DFT results

In experiments on YbAgGe (P-62m), a = 7.05, c = 4.14 Å (ZrNiAl type, 298 K). We ran BEEF-vdW on YbAgGe [#189] and found that its length of lattice vector a is 7.257 Å and its lattice constant c is 4.295 Å.

We ran r²SCAN on Nb5Ge3 [#140] and found that its E_form is -0.54 eV atom⁻¹.

Measurements on BAs (F-43m) find a smallest direct gap of 4.12 eV (298 K, ellipsometry). We ran HSEsol on cubic BAs [F-43m] and found that its calculated lowest direct bandgap is 4.11 eV.

Experimentally, Cu3Au (Pm-3m) has a volume of 13.08 Å³/atom (diffraction). We ran PBE+D3 on auricupride (Cu3Au) and found that its mean atomic volume is 12.9 Å³/atom.

Experiment gives Ni3(BO3)2 (Pnnm) a volume of 9.07 Å³/atom (diffraction). When Ni3(BO3)2 kotoite is calculated with r²SCAN+U, the mean atomic volume is 9.1 Å³/atom.

In the lab, Sr (Fm-3m) shows a longitudinal speed of sound of 2780 m/s (293 K), a transverse speed of sound of 1520 m/s and a Debye temperature of 147 K (fcc). We ran OFR2 on Sr [Fm-3m] and found that its longitudinal sound velocity is 2.74 km s⁻¹, its shear-wave speed is 1.44 km s⁻¹ and its T_Debye is 123 K.

When α-As2Te3 [C2/m] is calculated with revPBE+D3, the modulus of elasticity in shear (isotropic) is 31.4 GPa, the polycrystalline Young's modulus E is 75.5 GPa, the Poisson's ratio (polycrystalline average) is 0.200, the elastic stiffness c11 is 81.5 GPa, the elastic stiffness c12 is 8.6 GPa and the elastic stiffness c13 is 17.5 GPa.

As measured, RuO2 (Pa-3) has a bulk modulus of 399 GPa (cubic Pa-3). When RuO2 [#205] is calculated with PBE+D3, the B0 is 291 GPa.

As measured, ZnSe (F-43m) has a zone-centre TO phonon of 206 cm⁻¹ (cubic). When zinc-blende ZnSe [F-43m] is calculated with PBE+D3, the zone-centre transverse optical phonon frequency is 208 cm⁻¹.

When CaCl2 (Pnnm) is measured, the band gap is 10.5 eV (single crystal, XPS and quantum yield). When orthorhombic CaCl2 [#58] is calculated with HSEsol, the calculated lowest direct bandgap is 6.93 eV.

In the lab, Li2CdGeS4 (Pmn21) shows a volume of 21.10 Å³/atom (296 K, diffraction). When Li2CdGeS4 [Pmn21] is calculated with SCAN, the mean atomic volume is 21.2 Å³/atom.

In the lab, AuSn4 (phase not stated) shows a formation enthalpy of -9.25 kcal/mol (298.15 K). We ran SCAN on eta-AuSn4 [#68] and found that its E_form is -0.03 eV atom⁻¹.

Experiment gives Mn3Al2Si3O12 (Ia-3d) a shear modulus of 96.3 GPa (spessartite, garnet, single crystal, 298 K, 95 mol% spessartite), a Poisson's ratio of 0.274 (garnet, single crystal, 298 K, Hill average of single-crystal constants, resonance), a C11 of 309.5 GPa (spessartite, garnet, single crystal, 298 K, 95 mol% spessartite) and a C12 of 114 GPa (295 K, Brillouin scattering). When spessartine garnet Mn3Al2Si3O12 is calculated with PBE+D3 (remark: D3 may have made this false), the modulus of elasticity in shear (isotropic) is 84.6 GPa, the polycrystalline Young's modulus E is 217 GPa, the Poisson's ratio (polycrystalline average) is 0.282, the elastic stiffness c11 is 284 GPa, the elastic stiffness c12 is 107 GPa and the elastic stiffness c13 is 107 GPa.

When PtHg2 (P4/mmm) is measured, a = 4.68, c = 2.91 Å. When PtHg2 [P4/mmm] is calculated with HSE06, the length of lattice vector a is 4.759 Å and the lattice constant c is 2.956 Å.

In the lab, NaVO3 (C2/c) shows a band gap of 3.1 eV (powder, 295 K, diffuse reflectance). When alpha-NaVO3 is calculated with PBE0, the calculated energy gap is 5.80 eV.

Experiment gives CdGeAs2 (I-42d) a C33 of 83.4 GPa (chalcopyrite, single crystal, 290 K, ultrasonic wave velocity), a C44 of 43.2 GPa (single crystal) and a C66 of 40.8 GPa (chalcopyrite, single crystal, 290 K, ultrasonic wave velocity). When chalcopyrite CdGeAs2 is calculated with r²SCAN0, the elastic stiffness c33 is 90.9 GPa, the elastic stiffness c44 is 47.7 GPa and the elastic stiffness c66 is 44.5 GPa.

We ran AM05 on α-Sb2Te3 (remark: from a calculation that gave no moduli) and found that its elastic stiffness c11 is 58.7 GPa, its elastic stiffness c12 is 13.8 GPa, its elastic stiffness c13 is 2.3 GPa, its elastic stiffness c33 is -0.1 GPa, its elastic stiffness c44 is 5.0 GPa and its elastic stiffness c66 is 22.5 GPa.

In experiments on YAlO3 (Pnma), a = 5.32 Å (powder XRD, on the paper's own axes). When YAlO3 [#62] is calculated with r²SCAN, the length of lattice vector a is 5.326 Å, the lattice constant b is 7.378 Å and the lattice constant c is 5.180 Å.

Measurements on BaYb2CuO5 (Pnma) find a = 12.065, b = 5.615, c = 7.057 Å (diffraction, on the paper's own axes). We ran HSEsol on green phase BaYb2CuO5 and found that its length of lattice vector a is 11.924 Å, its lattice constant b is 5.549 Å and its lattice constant c is 6.999 Å.

In experiments on AgGaS2 (I-42d), the highest zone-centre phonon is 368 cm⁻¹ (a transverse E mode). We ran rev-vdW-DF2 on chalcopyrite AgGaS2 (remark: without LO-TO splitting) and found that its ω_max(Γ) is 343 cm⁻¹.

When Rb4Ge(P2S6)2 [#15] is calculated with rev-vdW-DF2, the calculated lowest direct bandgap is 1.93 eV.

Measurements on MnS2 (Pa-3) find a formation enthalpy of -225.71 kJ/mol (298 K). When hauerite (MnS2) [#205] is calculated with rVV10, the E_form is -0.51 eV atom⁻¹.

When scheelite-type SrMoO4 [I41/a] (on the r2SCAN structure) is calculated with QSGW, the calculated energy gap is 7.34 eV.

In experiments on LuPO4 (I41/amd), the volume is 11.44 Å³/atom (298 K, diffraction). When zircon-type LuPO4 [#141] is calculated with r²SCANh, the mean atomic volume is 11.4 Å³/atom.

When body-centered cubic Ag3PO4 is calculated with r²SCAN0, the calculated energy gap is 2.83 eV.

In the lab, Bi7O5F11 (C2) shows a volume of 14.85 Å³/atom (293 K, diffraction). When Bi7O5F11 [#5] is calculated with revPBE, the mean atomic volume is 16.4 Å³/atom.

We ran B3LYP on perovskite YFeO3 and found that its electronic part of the relative permittivity (εel) is 5.27.

When Cs2PdSe8 [#142] is calculated with revPBE+D3, the E_form is -0.42 eV atom⁻¹.

When Mg2Sn (Fm-3m) is measured, the band gap is 0.35 eV (antifluorite, at 0 K). We ran rev-vdW-DF2 on antifluorite Mg2Sn [#225] and found that its calculated energy gap is 0.00 eV.

As measured, Ca3WO6 (P21/c) has a band gap of 3.6 eV (powder, diffuse reflectance). We ran B3LYP on double perovskite Ca3WO6 and found that its calculated energy gap is 4.98 eV.

We ran HSE06+D3 on 1:2 ordered perovskite Ba3MgNb2O9 and found that its calculated energy gap is 4.40 eV.

Experiment gives Cs2Hg3S4 (Ibam) a = 6.278, b = 11.601, c = 14.431 Å (293 K, diffraction, on the paper's own axes). When Cs2Hg3S4 [#72] is calculated with vdW-DF3-opt2, the length of lattice vector a is 6.269 Å, the lattice constant b is 11.723 Å and the lattice constant c is 14.292 Å.